Calculated properties

Calculations on Sr$_2$Cu$_3$InO$_7$ (space group #47) (-1% uniaxial strain along [001]) with PET-MAD-S 1.6 (machine-learned potential) yield a cell volume per atom of 12.1 A^3/atom.
Calculations on alpha-quartz germanium oxide with DFT (PBEsol) (remark: without LO-TO splitting) yield an ω$_{max}$(Γ) of 903 cm-1. As measured, it has a highest zone-centre phonon of 960 cm⁻¹ (Raman).
With DFT (PBE), we obtain for a 2D form of Mo$_2$Se$_2$TeS (remark: without LO-TO splitting) an ω$_{max}$(Γ) of 332 cm-1.
Calculations on scandium orthotantalate (space group #115) (at 10 GPa) with PET-OMAD-S+D3(BJ) (machine-learned potential) yield a cell volume per atom of 9.7 A^3/atom.
With PBE0@PBE, we obtain for MoWS$_4$ (space group #187) (+2% biaxial strain in the (0001) plane) a computed band gap of 1.81 eV. In experiments on unstrained MoWS4 (alloy, P63/mmc), the band gap is 1.4 eV (photoluminescence at ambient conditions).
With r²SCAN+D3(BJ), we obtain for AlB$_3$N$_4$ (space group #44) (at 4.5 GPa) a maximum distance from Al to its first-shell neighbors of 1.685 Å and a relative change in volume ΔV/V$_0$ of -8.998 %.
With DFT (PBEsol), we obtain for LiScZr$_2$ (space group #25) (at 6 GPa) a unit-cell edge length a of 3.047 Å, a length of lattice vector b of 5.189 Å, a cell length c of 4.946 Å, a mass per unit volume of 4.975 g/cm^3 and a mean nearest-neighbour distance of 2.879 Å.
Calculations on half-Heusler YAuSn with MACE-MPA-0 (machine-learned potential) yield a speed of sound (longitudinal, polycrystalline) of 3.914 km s⁻¹, an aggregate shear-wave velocity V$_S$ of 2.063 km s⁻¹ and an elastic Debye temperature θ$_D$ of 233.0 K.
Calculations on Pb$_2$HfTiO$_6$ (space group #99) with r²SCAN+rVV10 yield a bulk modulus B of 134 GPa.
With DFT-LDA, we obtain for CoNi4Si10 (space group R-3m) (+2.4% biaxial strain in the (0001) plane) a cell volume per atom of 13.1 A^3/atom.
Calculations on CsCl-type PdMn (+3% biaxial strain in the (110) plane, other dimensions held) with DFT (PBEsol) yield a magnetic moment of 0.00 μ_B/atom.
Calculations on Mg$_2$Zn$_2$TeSe$_3$ (space group #42) (+1.5% biaxial strain in the (001) plane) with PBE+D3(BJ) yield an electron band mass of 0.14 m_e.
Calculations on MnPTe$_3$ (space group #12) with r²SCAN+rVV10 yield a magnetic moment of 0.00 μ_B/atom.
Calculations on CuPd$_5$P$_2$As$_2$ (space group #42) (+1.2% biaxial strain in the (010) plane) with DFT (PBEsol) yield a computed band gap of 0.00 eV.
Calculations on Sr$_2$ZrSnO$_6$ (space group #87) (+1.5% biaxial strain in the (100) plane, other dimensions held) with DFT (PBEsol) (remark: doubtful) yield an electron band mass of 0.49 m_e.
With rev-vdW-DF2, we obtain for Ge$_2$BiGaTe$_5$ (space group #160) (at 3 GPa) a DOS near E$_F$ (about ±0.2 eV) of 0.310 states/eV per atom.